| compound | symmetry | system | theory | remark | result | measured |
|---|---|---|---|---|---|---|
| SrMgZn2Ga2 | P-3m1 | - | DFT-r2SCAN | - | heat of formation -0.34 eV atom⁻¹ | - |
| LaYInZn | F-43m, cubic | - | DFT-r2SCAN | without LO-TO splitting | highest phonon wavenumber at q = 0 (without LO–TO splitting) 133 1/cm | - |
| RbLiTlSb | R3m, rhombohedral | - | r²SCAN-L | - | electron effective mass 0.31 m_e | - |
| ordered Mg0.75Zn0.25O | Pmmm, orthorhombic | biaxially strained by +1.2% in the (001) plane | DFT-HSE06 | - | calculated smallest direct gap 5.280 eV | - |
| 2H-YCuO2 | P6_3/mmc, hexagonal | ε_biax = +1.6% in the (10-10) plane, all other strains zero | WC | - | E_strain 7.574 meV atom⁻¹; average of the two in-plane principal stresses (tension taken as positive) 4.831 GPa | - |
| Mn | R-3m | at 5 GPa | DFT-r2SCAN | - | calculated energy band gap 0.00 eV | Mn (phase not stated) at ambient pressure: band gap = 0 eV (a metal, no gap) |
| Mg2Y3Ag | P4/mmm | on the lattice of Mg2Sc3Ag | vdW-DF2 | - | density of states N(E) averaged over approximately E_F ± 0.2 eV 0.885 states/eV per atom | - |
| ordered Hf0.5Zr0.5SeTe | Cm, monoclinic | biaxially strained by -1.5% in the (100) plane | optPBE-vdW | - | density of states N(E) averaged over approximately E_F ± 0.2 eV 0.230 states/eV per atom; E_strain 4.147 meV atom⁻¹; average of the two in-plane principal stresses (tension taken as positive) -1.525 GPa | - |
| CaCuO2 | P4/mmm, tetragonal | biaxially strained by +3% in the (100) plane | DFT (LDA) | without LO-TO splitting | highest phonon wavenumber at q = 0 (without LO–TO splitting) 682 1/cm | CaCuO2 (infinite-layer, P4/mmm): highest zone-centre phonon = 573 cm⁻¹ (film, 300 K, infrared reflectivity) |
| CuAl2-type Fe2B | - | at a pressure of 16 GPa | MACE-MPA-0 (machine-learned potential) | without LO-TO splitting | highest phonon wavenumber at q = 0 (without LO–TO splitting) 594 1/cm | - |
| Y2Ir2In | Immm, orthorhombic | - | WC | - | density of states N(E) averaged over approximately E_F ± 0.2 eV 0.685 states/eV per atom | - |
| WMoSi2 | P-6m2 | - | PET-OMAD-S (machine-learned potential) | - | heat of formation -0.25 eV atom⁻¹ | - |
| ordered BaPdTe0.75Se0.25 | Imm2, orthorhombic | biaxially strained by +2% in the (010) plane | PET-OMat-S (machine-learned potential) | - | lowest q = 0 optical phonon frequency ν_opt (minus sign if imaginary) 36.38 1/cm | - |
| Au2HgSiTe4 | I-42m | - | DFT-HSE06 | - | heat of formation -0.13 eV atom⁻¹ | - |
| Be2CuGaTe4 | I-42m, tetragonal | - | DFT-PBEsol | - | volume per atom 24.4 Å³/atom | - |
| Ta2NbPt | Fm-3m, cubic | - | rev-vdW-DF2 | - | density of states N(E) averaged over approximately E_F ± 0.2 eV 0.992 states/eV per atom; Fermi-surface average of v_F 3.468 10⁵ m/s | - |